| Formula | Symmetry | Case | Functional | Remark | ω_max(Γ) [cm^-1] | measured |
|---|---|---|---|---|---|---|
| Mn2RuPtAs2 | Pmn2_1 | - | MACE-MPA-0 (machine-learned potential) | without LO-TO splitting | 256 | - |
| RbKHgO2 | I4mm | +2.4% [001] uniaxial strain | PBE | without LO-TO splitting | 573 | - |
| ZnHfO3 | R3c | - | SevenNet-l3i5 (machine-learned potential) | without LO-TO splitting | 727 | - |
| SnSiGe2 | P-4m2 | +2.4% [001] uniaxial strain | PET-MAD-S 1.6 (machine-learned potential) | without LO-TO splitting | 376 | - |
| W5Mo3 | R32 | - | PET-OMat-S (machine-learned potential) | without LO-TO splitting | 257 | - |
| PdPtSe2S2 | - | sheet, +2.25% uniaxial strain along a shortest lattice vector | PBEsol | without LO-TO splitting | 418 | - |
| AlInN2 | Cm | - | r2SCAN | without LO-TO splitting | 714 | - |
| α-quartz SiO2 | P3_121 | - | PBE | without LO-TO splitting | 1133 | highest zone-centre phonon 1157 cm⁻¹ (1.5 K, infrared reflectivity fit) |